First-principles data

Pd4Ni (space group I4/mmm) by PET-OMat-S (machine-learned potential) => stiffness matrix element C44 83.82 GPa, ν_VRH 0.357, longitudinal sound velocity vl (polycrystalline) 4.590 km/s, S-wave velocity of the polycrystalline material 2.166 km/s, Debye temperature ΘD from the average sound velocity 297.9 K
FeCo2Pt4Ni (space group P2/m), -0.5% biaxial strain in the (100) plane by DFT-PBEsol => length of lattice vector a 4.543 Å, cell length b 2.658 Å, cell parameter along the c axis 8.758 Å, calculated density 16.23 g/cm3, mean nearest-neighbour distance 2.618 Å, minimum first-shell coordination distance d_min of Ni 2.625 Å
trigonal Sc2CuAl3 (space group P3m1, No. 156), on the lattice of Sc2CuGa3 by DFT-HSE06 => N(E) within ~0.2 eV of EF 0.284 states/eV per atom, Hill shear modulus 72.38 GPa, Hill-averaged Young's modulus 174.8 GPa, stiffness matrix element C11 214.4 GPa, stiffness matrix element C12 74.06 GPa, stiffness matrix element C13 54.28 GPa
orthorhombic W2VSnS8 (space group Imm2, No. 44), -0.75% biaxial strain in the (010) plane by BEEF-vdW => N(E) within ~0.4 eV of EF 0.242 states/eV per atom, DOS spin polarization near EF 31.92 %, largest local spin magnetic moment μ_spin 1.144 μB
tetragonal CsRbCa2P2 (space group P4mm, No. 99) by DFT-r2SCAN => volume 34.1 Å³/atom
monoclinic CaNi2Sb2 (space group C2/m, No. 12) by PBEsol+DMFT => calculated energy band gap 0.00 eV
BI3 (space group P63/m), at 2 GPa by TASK (remark: doubtful) => hole effective mass mh* harmonically averaged over directions 1.345 m₀
monoclinic Ta6Te (space group C2/c, No. 15) by DFT (LDA) => N(E) within ~0.4 eV of EF 0.709 states/eV per atom
orthorhombic CsMg2Hg2As3 (space group Pmmm, No. 47) by PET-MAD-S 1.6 (machine-learned potential) => heat of formation -0.47 eV atom⁻¹
BaSr3SeTe3 (space group Amm2), +1% biaxial strain in the (010) plane by DFT-r2SCAN (remark: doubtful) => conduction-band effective mass 0.38 m₀
trigonal Au2In2Sb (space group P-3m1, No. 164), +2% biaxial strain in the (0001) plane by DFT-PBEsol => N(E) within ~0.2 eV of EF 0.431 states/eV per atom, ⟨σ∥⟩ (tension positive) 1.015 GPa
monoclinic AgNbO3 (space group C2/m, No. 12) by DFT-HSE06 => threshold energy for strong absorption (10 per micrometer) 4.134 eV, optical reflectivity at a wavelength of 589 nm 15.18 %, real part of the complex refractive index at 589 nm 2.277, extinction coefficient κ (λ = 589 nm) 0.000, real part of the complex refractive index at 193 nm 2.663, extinction coefficient κ (λ = 193 nm) 1.044
monoclinic Mg4Ag2Au4InHg (space group P2/m, No. 10) by DFT-HSE06 => calculated energy band gap 0.00 eV
chalcopyrite MgGeP2 by DFT-r2SCAN => heat of formation -0.40 eV atom⁻¹
PbZrO3 (space group P21/m), +1.2% uniaxial strain along [010] by DFT-r2SCAN => volume 14.1 Å³/atom [measured: unstrained PbZrO3 (Pbam): volume = 14.25 Å³/atom (300 K, diffraction)]
tetragonal ordered Mg0.6Hg0.4Se (space group I-4m2, No. 119), +0.75% biaxial strain in the (001) plane by DFT-r2SCAN => hole effective mass mh* harmonically averaged over directions 0.403 m₀, strain-induced change in total energy 0.390 meV atom⁻¹, ⟨σ∥⟩ (tension positive) 0.311 GPa
tetragonal Zr2MnZn (space group P4/mmm, No. 123), at 7.5 GPa by vdW-DF3-opt2 => N(E) within ~0.2 eV of EF 0.745 states/eV per atom, average Fermi velocity 3.583 10⁵ m/s
Nb3VAs4Te4 (space group C2), at 6 GPa by DFT-r2SCAN => volume 19.9 Å³/atom
orthorhombic Ti5B6 (space group Cmmm, No. 65) by DFT-r2SCAN => length of lattice vector a 3.041 Å, cell length b 22.23 Å, cell parameter along the c axis 3.267 Å, calculated density 4.574 g/cm3, mean nearest-neighbour distance 2.043 Å
tetragonal BaSnO2Br2 (space group P4mm, No. 99), on the lattice of PbSnO2Br2 by r2SCAN+rVV10 => calculated energy band gap 0.00 eV
tetragonal Ti2Pd5Cu (space group I4/mmm, No. 139) by MACE-MPA-0 (machine-learned potential) => Hill shear modulus 81.22 GPa, Hill-averaged Young's modulus 211.5 GPa, stiffness matrix element C11 314.9 GPa, stiffness matrix element C12 94.30 GPa, stiffness matrix element C13 132.6 GPa, stiffness matrix element C33 257.2 GPa
monoclinic IrSeSO8 (space group Cm, No. 8) by rev-vdW-DF2 => total magnetic moment per atom 0.09 μB per atom
Rh2Pt4In7Sn (space group Pm), -0.8% uniaxial strain along [100] by DFT-r2SCAN => length of lattice vector a 7.162 Å, cell length b 4.205 Å, cell parameter along the c axis 9.969 Å, calculated density 10.88 g/cm3, mean nearest-neighbour distance 2.694 Å, minimum first-shell coordination distance d_min of Rh 2.721 Å
tetragonal Cs2AgGeBr5Cl (space group I4mm, No. 107) by DFT-PBEsol => volume 30.3 Å³/atom
monoclinic CuWO3F2 (space group P21/m, No. 11), at 8 GPa by DFT-r2SCAN => total magnetic moment per atom 0.14 μB per atom
BaSr2Sc2O6 (space group I4/mmm) by CAM-B3LYP+SOC => calculated energy band gap 6.45 eV
orthorhombic Ba3Mg6Pt3Ag2Au (space group Fmm2, No. 42), +1.5% biaxial strain in the (010) plane by DFT-HSE06 (remark: doubtful: the average over energy may be far from the value at the Fermi level itself, and can even change the other way) => N(E) within ~0.4 eV of EF 0.374 states/eV per atom
δ-AuSn (space group P63/mmc, No. 194) by DFT-PBEsol => B0 90 GPa
BeCN2 (space group I-42d), +0.75% biaxial strain in the (001) plane by GLLB-SC (remark: doubtful: the differences between the cells may be largely numerical noise or rounding) => conduction-band effective mass 0.95 m₀
Lu2AsTe (space group P3m1) by DFT-r2SCAN => volume 25.1 Å³/atom
monoclinic HfRe2S3Se2Te (space group Cm, No. 8), -1.6% biaxial strain in the (001) plane by rev-vdW-DF2 => volume 20.0 Å³/atom
tetragonal BaPbTiNbO6 (space group I4/mmm, No. 139), at 3 GPa by PET-OMat-S (machine-learned potential) => volume 13.3 Å³/atom